* Y7Ir2Te2 in No. 44, +1% biaxial strain in the (010) plane: PET-OMAD-S (machine-learned potential) cell volume per atom 26.2 Å^3/atom
* Cs2RbInF6 in No. 225: BLYP cell volume per atom 22.4 Å^3/atom
* C6H8N2Te2 in No. 14, at 4.5 GPa: r2SCAN+D3(BJ)-ATM density of states within about 0.4 eV of the Fermi energy 0.088 states/eV per atom
* SnSe in No. 87, -1.6% biaxial strain in the (001) plane: PET-OMat-S (machine-learned potential) cell volume per atom 34.8 Å^3/atom [measured: unstrained SnSe (Fm-3m): volume = 27.27 Å³/atom (diffraction)]
* NiAg2CuIn2 in P3m1: LDA density of states within about 0.2 eV of the Fermi energy 0.325 states/eV per atom
* H2Ca2O3 in No. 164: r2SCAN+rVV10 ΔEf -2.39 eV/atom
* CdSn2Se3 in No. 139: MACE-MPA-0 (machine-learned potential) Hill shear modulus 18.87 GPa, modulus of elasticity (Hill average) 49.67 GPa, elastic stiffness coefficient c11 66.95 GPa, elastic stiffness coefficient c12 40.15 GPa, elastic stiffness coefficient c13 24.09 GPa, elastic stiffness coefficient c33 95.24 GPa
* CaSe in No. 194: r2SCAN computed lowest direct bandgap 2.217 eV [measured: CaSe (NaCl type, Fm-3m): smallest direct gap = 4.9 eV (single crystal, 2 K, direct gap at X point)]
* MnCo2Al5 in No. 139: r2SCAN (remark: doubtful: it includes the strain energy of another functional's geometry) ΔEf -0.36 eV/atom
* CH3Br in No. 14: SOGGA11 (remark: doubtful: it includes the strain energy of another functional's geometry) ΔEf -0.06 eV/atom
* Cs2SnCl4I2 in No. 139: evGW0@r2SCAN computed Eg 3.88 eV
* Sr3ZnO4 in No. 38: r2SCAN (remark: doubtful) hole effective mass (harmonic mean over directions) 7.024 mₑ
* BaHgPb in P63/mmc: PBEsol+D3(BJ) (remark: doubtful: it includes the strain energy of another functional's geometry) ΔEf -0.51 eV/atom
* USb in No. 194, started as wurtzite: rVV10 cell volume per atom 39.5 Å^3/atom [measured: USb (Fm-3m): volume = 29.66 Å³/atom (diffraction)]
* Ti6P3Se4S2 in C2/m: BEEF-vdW ΔEf -1.16 eV/atom
* PbZn2O3 in No. 71, at 10 GPa: TASK computed Eg 2.72 eV
* B2 MgLa in Pm-3m: PBEsol density of states within about 0.2 eV of the Fermi energy 0.979 states/eV per atom, ⟨vF⟩ 3.744 10⁵ m/s, Hill shear modulus 20.94 GPa, modulus of elasticity (Hill average) 52.81 GPa, elastic stiffness coefficient c11 47.77 GPa, elastic stiffness coefficient c12 31.39 GPa
* L10 FePd in P4/mmm: vdW-DF-cx ΔEf -0.03 eV/atom
* ScTi4Al5 in P4/mmm, on the lattice of ScTi4In5: r2SCAN density of states within about 0.2 eV of the Fermi energy 0.760 states/eV per atom, near-EF spin polarization -9.48 %, largest atomic spin magnetic moment 0.614 μ_B
* Nb2NiPt in No. 25, at 2 GPa: PET-OMAD-S (machine-learned potential) cell volume per atom 14.9 Å^3/atom
* Ti2PtNiCu2Al2 in No. 115: PBEsol density of states within about 0.2 eV of the Fermi energy 0.467 states/eV per atom, Hill shear modulus 55.77 GPa, modulus of elasticity (Hill average) 151.0 GPa, elastic stiffness coefficient c11 277.6 GPa, elastic stiffness coefficient c12 75.41 GPa, elastic stiffness coefficient c13 160.1 GPa
* PtS in No. 131, -0.75% biaxial strain in the (001) plane: LDA computed lowest direct bandgap 0.308 eV [measured: unstrained PtS (tetragonal, B17, P42/mmc): optical gap = 0.8 eV (polycrystal)]
* LuBiO2 in No. 166, +1.5% uniaxial strain along [0001]: r2SCAN mean ε_trans -0.344 %
* Sn2SeTe, two-dimensional (2D) nanosheet, +2% biaxial strain in its plane: LDA E_vac − E_VBM 4.79 eV